| Crystal | Symmetry | System | Functional | Remark | Result | observed |
|---|---|---|---|---|---|---|
| CdI2-type silicon disulfide | - | strained +4.5% in shear between [0001] and [11-20] | HSE06+D3 | - | mean distance to the nearest neighbour 2.286 Å; shortest distance from S to its first shell of neighbours 2.286 Å; longest distance from S to its first shell of neighbours 2.290 Å | - |
| BaLaZnNbO6 | P1, #1 | -1% [001] uniaxial strain | MACE-MPA-0 (machine-learned potential) | - | volume 13.8 Å³ per atom | - |
| hafnium pentatelluride | Cmcm, #63 | +3% [001] uniaxial strain, lateral dimensions fixed | HSE06+D3(BJ) | - | calculated band gap 0.00 eV | unstrained HfTe5 (Cmcm): band gap 0.03 eV (single crystal, Arrhenius fit of resistivity) |
| C4O2S4 | P2_1/c, #14 | under 1 GPa | r²SCAN+D3(BJ) | - | hole mass (harmonic mean over directions) 2.713 m_e | - |
| ordered Al0.5In0.5Bi2Se4 | P2/m, #10 | +2% [100] uniaxial strain, lateral dimensions fixed | DFT (PBEsol) | doubtful: it relaxed to a cell whose proportions differ from the given one's by over 8% | calculated band gap 0.00 eV | - |
| Fe2Pt5Zn intermetallic | I4/mmm, #139 | - | hybrid DFT (HSE06) | - | net magnetic moment 1.01 μB per atom | - |
| Tl2SeCl4Br2 | I4/mmm | +1.5% biaxial strain in the (001) plane | DFT (r2SCAN) | - | mean electron effective mass 0.49 electron masses | - |
| calcium magnesium vanadium oxide CaMgV2O7 | C2, #5 | - | optB88-vdW | - | calculated band gap 3.22 eV | - |
| Si20H46N2O2Zn2 | P-1, #2 | - | SevenNet-l3i5+D3(BJ) (machine-learned potential) | doubtful: it relaxed to a cell whose proportions differ from the given one's by over 8% | lowest optical phonon at the zone centre (negative if imaginary) 35.91 cm⁻¹ | - |
| zinc-blende Si0.5Ge0.5 | - | +2% [001] uniaxial strain | DFT (PBEsol) | - | volume 21.4 Å³ per atom | - |
| Mg3WN4 | C2/m | - | DFT (r2SCAN) | - | calculated smallest direct gap 2.883 eV | - |
| ordered TaSnS3.5Se0.5 | P3m1, #156 | under 0.5 GPa | r²SCAN+D3(BJ)-ATM+SOC | - | calculated band gap 0.00 eV | - |
| sodium cobalt rhodium fluoride NaCoRhF6 | P312, #149 | - | hybrid DFT (HSE06) | - | largest spin moment on one atom 2.636 μB; median energy of the optical transitions 11.60 eV | - |
| cobalt zirconium oxide CoZrO3 | R-3, #148 | - | vdW-DF-cx+U | - | net magnetic moment 0.60 μB per atom | - |
| In3AsS3 | Cm, #8 | - | v2-sregTM | - | mean electron effective mass 0.13 electron masses | - |
| cesium thallium gallium oxide Cs3Tl2GaO6 | C2/m, #12 | -0.75% biaxial strain parallel to (010) | DFT (r2SCAN) | - | volume 17.0 Å³ per atom | - |